Simulation summary

Ba2SmSbO6 (Fm-3m) / r²SCAN / volume 15.6 Å³ per atom [observed: volume 15.37 Å³/atom (diffraction)]
2H-stannic sulfide (No. 164) / vdW-DF3-opt2 / volume 22.8 Å³ per atom
Si2SeS (P21/m) / r2SCAN+rVV10 / volume 20.4 Å³ per atom
strontium cerium oxide (No. 62) / r²SCAN / volume 15.9 Å³ per atom
barium digermanate (No. 14) / r2SCANh / volume 14.1 Å³ per atom
Tl2PbO4 (Fd-3m) / r²SCAN / volume 16.6 Å³ per atom
ZrTiCo (No. 74) / PBEsol / volume 15.6 Å³ per atom
Cu2ZnGeTe2S2 (No. 18) / r2SCAN+rVV10 / volume 22.2 Å³ per atom
o-trizirconium tetranitride / HSE06 / volume 12.3 Å³ per atom [observed: Zr3N4 (I-43d): volume 10.94 Å³/atom (diffraction)]
CuZnW2O8 (No. 1) / r2SCAN+U / volume 11.1 Å³ per atom
BaZnMoF7 (No. 14) / r²SCAN / volume 13.8 Å³ per atom
tritantalum pentanitride (No. 63) / r²SCAN / volume 12.8 Å³ per atom [observed: volume 12.73 Å³/atom (diffraction)]
Ca2SeBr2 (No. 164) / HSE06+D3 / volume 28.5 Å³ per atom
Ba2ZnS3 (Pnma) / r2SCAN+rVV10 / volume 26.4 Å³ per atom [observed: volume 26.74 Å³/atom (diffraction)]
SrRhBi (Pnma) / r²SCAN / volume 25.2 Å³ per atom
Ga4SnSe7 (No. 7) / r2SCAN+rVV10 / volume 26.4 Å³ per atom [observed: volume 26.25 Å³/atom (293 K, diffraction)]
D-type erbium pyrosilicate / r²SCAN / volume 12.6 Å³ per atom [observed: volume 12.69 Å³/atom (diffraction)]
Ag3(SO4)F (No. 215) / rev-vdW-DF2 / volume 14.0 Å³ per atom
Ti4MoC5 (R-3m) / r²SCAN / volume 10.2 Å³ per atom
Ca2MnTaO6 (No. 11) / r²SCAN / volume 11.8 Å³ per atom
ZnGaPS (R3m) / r²SCAN / volume 20.0 Å³ per atom
Tb2FeCo2 (No. 64) / r²SCAN / volume 18.0 Å³ per atom
Ga2SiS (No. 122) / r2SCAN+rVV10 / volume 21.3 Å³ per atom
WMo2MnB4 (Amm2) / r²SCAN / volume 10.0 Å³ per atom